Calculated properties

DFT-PBEsol gives K5Na3S4 (P-43m) a volume of 29.5 Å³/atom.
DFT-PBEsol gives RbO3Br (R3m) a volume of 17.6 Å³/atom.
DFT (r2SCAN) gives C15 CaPt2 (Fd-3m) a volume of 18.7 Å³/atom.
DFT-PBE gives HfP2 (P6/mmm) a volume of 16.2 Å³/atom.
PET-MAD-S 1.6 (machine-learned potential) predicts that antifluorite K2Te (-1% equibiaxial strain in (001)) has a volume of 44.6 Å³/atom. In the lab, unstrained K2Te (Fm-3m) shows a volume of 46.50 Å³/atom (diffraction).
r²SCAN+D3(BJ)-ATM gives NbTi3N4 (P4/mmm) a volume of 9.8 Å³/atom.
PET-OMat-S (machine-learned potential) predicts that c-BAs (-1.2% equibiaxial strain in (001)) has a volume of 13.7 Å³/atom. In experiments on unstrained BAs (F-43m), the volume is 13.63 Å³/atom (diffraction).
r²SCAN+D4 gives rock-salt RbF a volume of 22.2 Å³/atom. As measured, it has a volume of 22.43 Å³/atom (diffraction).
DFT (LDA) gives Sn4Ni4ZrHf3 (P-43m) a volume of 18.0 Å³/atom.
PET-OMAD-S (machine-learned potential) gives W2TaMo (P4/mmm) a volume of 16.0 Å³/atom.
PET-MAD-S 1.6 (machine-learned potential) predicts that anti-CdI2-type Ta2C (-3.6% equibiaxial strain in (0001)) has a volume of 13.2 Å³/atom. Experiment gives unstrained Ta2C (P-3m1) a volume of 13.77 Å³/atom (293 K, diffraction).
PET-OMAD-S (machine-learned potential) gives B20 AlPt (P213) (under an applied pressure of 7.5 GPa) a volume of 13.9 Å³/atom.
vdW-DF predicts that antifluorite Na2Se (Fm-3m) (under an applied pressure of 1 GPa) has a volume of 26.8 Å³/atom. When Na2Se (Fm-3m) at ambient pressure is measured, the volume is 26.31 Å³/atom (diffraction).
GFN1-xTB (tight binding) gives zinc-blende GaP (F-43m) (-0.8% biaxial strain in the (001) plane) a volume of 22.3 Å³/atom. When unstrained GaP (F-43m) is measured, the volume is 20.24 Å³/atom (diffraction).
SevenNet-l3i5 (machine-learned potential) gives α-GeTe (R3m) a volume of 28.4 Å³/atom. Experiment gives GeTe (Fm-3m) a volume of 26.81 Å³/atom (diffraction).
TPSS predicts that SiSn (P-6m2) has a volume of 27.6 Å³/atom.
DFT-PBEsol gives AgScSe2 (P-3m1) a volume of 20.8 Å³/atom.
DFT-PBEsol predicts that hexagonal WC (P-6m2) (+1% equibiaxial strain in (0001)) has a volume of 10.5 Å³/atom. Experiment gives unstrained WC (P-6m2) a volume of 10.38 Å³/atom (diffraction).
PET-OMAD-S (machine-learned potential) predicts that B2 NiAl (Pm-3m) (at 7.5 GPa) has a volume of 11.2 Å³/atom. Measurements on NiAl (Pm-3m) at ambient pressure find a volume of 11.96 Å³/atom (diffraction).
RPBE+D3 gives MgZn2O3 (I-4m2) (+4.5% uniaxial strain along [001]) a volume of 12.5 Å³/atom.
PET-OMAD-S (machine-learned potential) predicts that B2 CdSc (Pm-3m) has a volume of 21.1 Å³/atom.
PET-OMAD-S+D3(BJ) (machine-learned potential) gives Cu2O (Pn-3m) (-0.5% biaxial strain in the (001) plane) a volume of 12.2 Å³/atom. When unstrained Cu2O (Pn-3m) is measured, the volume is 12.97 Å³/atom (diffraction).
revTPSS predicts that orthorhombic TlI has a volume of 38.9 Å³/atom. Experiment gives TlI (Cmcm) a volume of 38.86 Å³/atom (diffraction).
MACE-MPA-0 (machine-learned potential) predicts that Ca3Sb2 (P-3m1) (remark: doubtful: it relaxed to a cell whose proportions differ from the given one's by over 8%) has a volume of 33.9 Å³/atom.
PET-OMAD-S (machine-learned potential) gives NbVSi (P3m1) a volume of 15.6 Å³/atom.
MS2 predicts that zinc-blende CdTe (F-43m) has a volume of 34.2 Å³/atom. Experimentally, CdTe (F-43m) has a volume of 34.01 Å³/atom (diffraction).
PET-OMAD-S (machine-learned potential) gives AlScN2 (P-4m2) (+2% equibiaxial strain in (001)) a volume of 12.4 Å³/atom.
EAM (force field) gives AlAg (P2/m) (remark: doubtful: it relaxed to a cell whose proportions differ from the given one's by over 8%) a volume of 16.7 Å³/atom. In experiments on AlAg (R-3m), the volume is 17.18 Å³/atom (diffraction).
CHGNet 0.3.0 (machine-learned potential) gives Zr2N2S (P-3m1) (+3% biaxial strain in the (0001) plane) a volume of 15.4 Å³/atom. In the lab, unstrained Zr2N2S (P-3m1) shows a volume of 14.43 Å³/atom (diffraction).
MACE-MPA-0 (machine-learned potential) predicts that BiLi6Sb (Pmmn) (superlattice, 2/2 stacking) has a volume of 18.3 Å³/atom.
DFT-PBEsol predicts that face-centered cubic K has a volume of 71.2 Å³/atom. When K (Im-3m) is measured, the volume is 75.62 Å³/atom (diffraction).
PET-OMAD-S (machine-learned potential) gives K3Li5S4 (P-43m) a volume of 22.6 Å³/atom.